CsCl-type RuAl | DFT-PBE | atomic volume: 13.5 A^3/atom; vs measured: volume 13.39 Å³/atom (diffraction)
trigonal Ge5Si3 (space group P3m1), -1% uniaxial strain along [11-20] | PET-OMAD-S (machine-learned potential) | atomic volume: 21.5 A^3/atom
cubic CsPbF3 (space group Pm-3m), -1% uniaxial strain along [111] | DFT (LDA) | atomic volume: 21.0 A^3/atom; vs measured: unstrained CsPbF3 (Pm-3m): volume 22.12 Å³/atom (diffraction)
tetragonal CaPbTe2 (space group P4/mmm), +1.6% biaxial strain in the (001) plane | TPSS | atomic volume: 35.0 A^3/atom
NbF5 (space group I4/m) | CHGNet 0.3.0+D3(BJ) (machine-learned potential) | atomic volume: 14.4 A^3/atom; vs measured: NbF5 (C2/m): volume 14.72 Å³/atom (diffraction)
trigonal ZrSiC2 (space group P3m1), P3m1 order with 38% unlike pairs | DFT-PBEsol | atomic volume: 13.2 A^3/atom
trigonal Mg2Cd2Se3Te (space group P3m1) | PET-MAD-S 1.6 (machine-learned potential) | atomic volume: 29.3 A^3/atom
rhombohedral CuNbO3 (space group R-3c), +2% biaxial strain in the (0001) plane | DFT-PBE | atomic volume: 11.5 A^3/atom; vs measured: unstrained CuNbO3 (C2/m): volume 13.54 Å³/atom (diffraction)
In2SbBi (space group P21/m), +1.6% biaxial strain in the (001) plane | DFT-PBEsol | atomic volume: 28.9 A^3/atom
zinc-blende AlAs (space group F-43m) | DFT-PBEsol | atomic volume: 22.9 A^3/atom; vs measured: volume 22.67 Å³/atom (diffraction)
monoclinic Se (space group P2_1/c), -1% biaxial strain in the (001) plane | rev-vdW-DF2 | atomic volume: 29.1 A^3/atom; vs measured: unstrained Se (P21/c): volume 28.47 Å³/atom (173 K, diffraction)
tetragonal KInSe2 (space group I-42d), +1% biaxial strain in the (001) plane | DFT-PBE | atomic volume: 34.5 A^3/atom; vs measured: unstrained KInSe2 (C2/c): volume 31.17 Å³/atom (diffraction)
rhombohedral GaF3 (space group R-3c) | PET-OMat-S (machine-learned potential) | atomic volume: 12.5 A^3/atom; vs measured: volume 11.77 Å³/atom (293 K, diffraction)
tetragonal GaN5O14 (space group I-4), at 3 GPa | r2SCAN+D3(BJ) | atomic volume: 10.6 A^3/atom; vs measured: GaN5O14 (C2) at ambient pressure: volume 12.78 Å³/atom (173 K, diffraction)
CuAl2-type Mo2B, -1% biaxial strain in the (001) plane | MACE-MPA-0 (machine-learned potential) | atomic volume: 11.9 A^3/atom; vs measured: unstrained Mo2B (I4/mcm): volume 12.15 Å³/atom (diffraction)
Ti2TaNbW4 (space group P2/m), -0.75% uniaxial strain along [100] | DFT-PBEsol | atomic volume: 16.0 A^3/atom
rhombohedral Al4C3 | AM05 | atomic volume: 11.6 A^3/atom; vs measured: volume 11.42 Å³/atom (diffraction)
monoclinic GeSi7 (space group Pm) | DFT (LDA) | atomic volume: 20.0 A^3/atom
alpha-Zr (space group P63/mmc), -0.5% uniaxial strain along [0001] | EAM (force field) | atomic volume: 23.4 A^3/atom; vs measured: unstrained Zr (P63/mmc): volume 23.28 Å³/atom (diffraction)
RhCu (space group Cmmm), at 3 GPa | DFT-r2SCAN | atomic volume: 12.9 A^3/atom
Ga2Al2GeO8 (space group C2/m) | DFT-PBE | atomic volume: 10.9 A^3/atom
rhombohedral Ru2CoNi2Si10 (space group R3m) | DFT-r2SCAN | atomic volume: 13.6 A^3/atom
orthorhombic WMo2Si6 (space group C222), -0.75% biaxial strain in the (010) plane | SevenNet-0 (machine-learned potential) | atomic volume: 13.5 A^3/atom
Hf3ZrO8 (space group Pmm2), +0.75% biaxial strain in the (100) plane | DFT-PBEsol | atomic volume: 11.0 A^3/atom
Zr2Ta5C7 (space group C2/m), -0.8% uniaxial strain along [001] | DFT-PBEsol | atomic volume: 11.3 A^3/atom
orthorhombic TiVO4 (space group Pmc2_1) | SevenNet-0 (machine-learned potential) | atomic volume: 16.9 A^3/atom
In2GaAlN4 (space group Cm), +1% biaxial strain in the (001) plane | SevenNet-l3i5 (machine-learned potential) | atomic volume: 13.6 A^3/atom
monoclinic SnGe3Se2Te2 (space group Pm), -2% biaxial strain in the (001) plane | rev-vdW-DF2 | atomic volume: 25.7 A^3/atom
hexagonal Ta4NbVN6 (space group P-6), at 5 GPa | PET-OMAD-S (machine-learned potential) | atomic volume: 10.7 A^3/atom
monoclinic In3GaTe2Se2 (space group C2), -2.4% uniaxial strain along [001] | LAK | atomic volume: 34.6 A^3/atom
monoclinic YNbO4 (space group P2/c) | MACE-MPA-0 (machine-learned potential) | atomic volume: 12.7 A^3/atom; vs measured: YNbO4 (C2/c): volume 12.22 Å³/atom (diffraction)
tetragonal SnGe2S3 (space group I4/mmm) | SevenNet-0 (machine-learned potential) | atomic volume: 22.5 A^3/atom